DFT results

## YAgTeS (space group R-3m)
r2SCAN and r2SCAN+rVV10 results
static ε_r: 16.5

## Mo3Mg2O8 (space group P6_3mc, hexagonal), temp. 300 K
r2SCAN+U results
size of cubic forces relative to harmonic forces in per cent for classical thermal motion: 12
4ph percentage of the scattering rate of heat-carrying modes: 2
wave-like tunneling share of κ_L in percent: 2

## Pd2Co2O7 (space group Fd-3m, cubic), temp. 600 K
r2SCAN+U results
Λ_median of heat-carrying phonons: 12 nm
median group velocity v_g of the heat carriers: 3.7 km/s
median lifetime of heat-carrying phonons: 2.9 ps

## Zr2PrF11 (space group Ibam, orthorhombic), temp. 300 K
r2SCAN results
phononic part of the thermal conductivity: 1.2 W/m·K
k_L (no isotope scattering): 1.2 W/m·K
κ_L at 100 nm grain size: 1.1 W/m·K
thermal diffusivity α (lattice only): 0.53 mm²/s
constant-volume heat capacity: 2.27 MJ/(m³ K)
anharmonic phonon linewidth as a percentage of phonon frequency (weighted by heat capacity): 6.4

## MgPTe3 (space group C2/m, monoclinic), temp. 300 K
r2SCAN+rVV10 results
50% thermal conductivity accumulation frequency at 100 nm grain size: 36 cm^-1
90% thermal conductivity accumulation frequency at 100 nm grain size: 75 cm^-1

## RhYBa3O6 (space group R-3c, rhombohedral)
r2SCAN results
isochoric specific heat capacity (298 K): 0.332 kJ/(kg K)

## AgNbO(SeO3)2 (space group Cmcm)
r2SCAN+rVV10 results
atomic volume: 13.7 Å^3/atom
lab value: volume = 14.10 Å³/atom (293 K, diffraction)

## Al2SrTe4 (space group I422, tetragonal)
r2SCAN+rVV10 results
average frequency weighted by the Sr partial VDOS: 83 cm^-1
average frequency weighted by the Al partial VDOS: 280 cm^-1
average frequency weighted by the Te partial VDOS: 98 cm^-1

## MnP-type platinum monogermanide (space group Pnma, orthorhombic), temp. 300 K
r2SCAN results
remark: metallic, and in good metals electrons carry most of the heat; the lattice part leaves out scattering by electrons, so may be too high
electron thermal conductivity k_e at 300 K (WF law): 33 W/m·K
lattice contribution to the thermal conductivity parallel to a: 1.9 W/m·K
b-axis lattice thermal conductivity: 2.9 W/m·K
c-axis lattice thermal conductivity: 2.4 W/m·K

## SrAu2F12 (strontium hexafluoroaurate) (space group P-4m2, tetragonal), mobile electrons
HSE06 + SOC results
maximum PF/τ at 300 K: 10 ×10¹⁰ W/(m K² s)
maximum PF/τ at 600 K: 20 ×10¹⁰ W/(m K² s)
maximum PF/τ at 900 K: 22 ×10¹⁰ W/(m K² s)

## Cr2ZnTe4 (space group Fd-3m, cubic)
r2SCAN+rVV10 results
Zn–Te nearest-neighbor distance: 2.64 angstrom
Cr–Te nearest-neighbor distance: 2.74 angstrom

## GaZnON (space group Pmc2_1, orthorhombic)
r2SCAN results
calculated E_g^dir: 1.67 eV

## MnNiSe2 (space group P-3m1, trigonal)
r2SCAN results
E_above_hull: 12 meV atom⁻¹
cohesive energy E_c: 3.87 eV per atom
mass density: 6.33 g/cm³

## Bi2GdO4Br (space group P4/mmm, tetragonal), temp. 600 K
r2SCAN results
median group velocity v_g of the heat carriers in the most thermally resistive direction: 1.4 km/s
median lifetime of heat-carrying phonons along the direction of lowest thermal conductivity: 22 ps

## X1-neodymium monosilicate
r2SCAN results
ion-clamped dielectric constant: 3.62
ε_ion: 9.09
index of refraction: 1.90
Δn: 0.054
normal-incidence reflectance below the band gap: 0.097
high-frequency polarizability α_∞: 12.3 Å³ per formula unit

## SnCdAg2Se3S (space group Cm, monoclinic)
r2SCAN + SOC results
remark: The undoped crystal's own electrons and holes change the coefficient by 10 μV/K or more up to 10¹⁹ per cm³ at 600 K and up to 10²⁰ at 900 K, and the second set's often at heavier doping and lower temperature too. Those values, of which some even have their sign reversed, hang on the gap, and on giving electrons and holes the same relaxation time. r2SCAN usually makes a gap too narrow. HSE06 gives these bands a gap of 0.81 eV
intrinsic electrical conductivity in the most conductive direction divided by the relaxation time at 300 K: 0.011 ×10¹⁸ per Ω m s
intrinsic electrical conductivity in the most conductive direction divided by the relaxation time at 600 K: 0.33 ×10¹⁸ per Ω m s
intrinsic electrical conductivity in the most conductive direction divided by the relaxation time at 900 K: 1.3 ×10¹⁸ per Ω m s
electrical conductivity divided by relaxation time (undoped, second-best conducting axis, 300 K): 0.0080 ×10¹⁸ per Ω m s
electrical conductivity divided by relaxation time (undoped, second-best conducting axis, 600 K): 0.28 ×10¹⁸ per Ω m s
electrical conductivity divided by relaxation time (undoped, second-best conducting axis, 900 K): 1.1 ×10¹⁸ per Ω m s

## BaP3 (space group C2/m, monoclinic)
r2SCAN + SOC results
remark: The undoped crystal's own electrons and holes change the coefficient by 10 μV/K or more up to 10¹⁸ per cm³ at 600 K and up to 10¹⁹ at 900 K, and the second set's often at heavier doping and lower temperature too. Those values, of which some even have their sign reversed, hang on the gap, and on giving electrons and holes the same relaxation time. r2SCAN usually makes a gap too narrow. HSE06 gives these bands a gap of 1.16 eV
Seebeck coefficient along the most conductive principal axis at 600 K without doping: -289 μV K⁻¹
Seebeck coefficient along the most conductive principal axis at 900 K without doping: -268 μV K⁻¹
undoped Seebeck coefficient along the second-best conducting direction at 600 K: -375 μV K⁻¹
undoped Seebeck coefficient along the second-best conducting direction at 900 K: -265 μV K⁻¹
intrinsic S at T = 600 K along the principal axis with the smallest σ: -271 μV K⁻¹
intrinsic S at T = 900 K along the principal axis with the smallest σ: -196 μV K⁻¹

## ZnSeO3 (space group Pnma)
r2SCAN results
ion-clamped dielectric constant: 4.17
ε_ion: 11.2
index of refraction: 2.04
Δn: 0.145
normal-incidence reflectance below the band gap: 0.117
high-frequency polarizability α_∞: 7.03 Å³ per formula unit

## AuAsO3 (space group C2/m)
HSE06 + SOC results
intrinsic electrical conductivity divided by the relaxation time at 300 K: 0.0043 ×10¹⁸ per Ω m s
intrinsic electrical conductivity divided by the relaxation time at 600 K: 0.20 ×10¹⁸ per Ω m s
intrinsic electrical conductivity divided by the relaxation time at 900 K: 0.90 ×10¹⁸ per Ω m s

## tetradymite Bi2Te2S
r2SCAN+rVV10 and r2SCAN results
frequency of the strongest IR mode: 80 cm^-1
absolute infrared intensity of the most intense band: 2194 km/mol
ΣI_IR: 3774 km/mol
ω_LO,max: 228 cm^-1

## AgBiTe2 (silver bismuth telluride) (space group R-3m, rhombohedral), p-type carriers
HSE06 + SOC results
Seebeck coefficient at 300 K and a carrier concentration of 1e+18 cm⁻³: 205 μV K⁻¹
Seebeck coefficient at 300 K and a carrier concentration of 1e+19 cm⁻³: 308 μV K⁻¹
Seebeck coefficient at 300 K and a carrier concentration of 1e+20 cm⁻³: 167 μV K⁻¹
Seebeck coefficient at 300 K and a carrier concentration of 1e+21 cm⁻³: 56 μV K⁻¹

## LiNa3P2O7 (space group C222_1, orthorhombic), mobile electrons
HSE06 + SOC results
maximum PF/τ at 300 K: 3.1 ×10¹⁰ W/(m K² s)
maximum PF/τ at 600 K: 8.4 ×10¹⁰ W/(m K² s)
maximum PF/τ at 900 K: 16 ×10¹⁰ W/(m K² s)

## MgCa2Li4Si2N6 (space group C2/m, monoclinic), temp. 300 K
r2SCAN results
50% quantile of the κ_L-weighted phonon frequency distribution: 123 cm^-1
90% quantile of the κ_L-weighted phonon frequency distribution: 281 cm^-1

## ordered HgTe0.8Se0.2 (space group R3m, rhombohedral), p-type carriers
r2SCAN + SOC results
remark: The undoped crystal's own electrons and holes change the coefficient by 10 μV/K or more up to 10¹⁹ per cm³ at 300 K, up to 10²⁰ at 600 K and up to 10²⁰ at 900 K, and the second set's often at heavier doping and lower temperature too. Those values, of which some even have their sign reversed, hang on the overlap, and on giving electrons and holes the same relaxation time. r2SCAN can close a real gap. HSE06 gives these bands a gap of 0.01 eV
Seebeck coefficient at 900 K and a carrier concentration of 1e+18 cm⁻³: -18 μV K⁻¹
Seebeck coefficient at 900 K and a carrier concentration of 1e+19 cm⁻³: 1 μV K⁻¹
Seebeck coefficient at 900 K and a carrier concentration of 1e+20 cm⁻³: 120 μV K⁻¹
Seebeck coefficient at 900 K and a carrier concentration of 1e+21 cm⁻³: 76 μV K⁻¹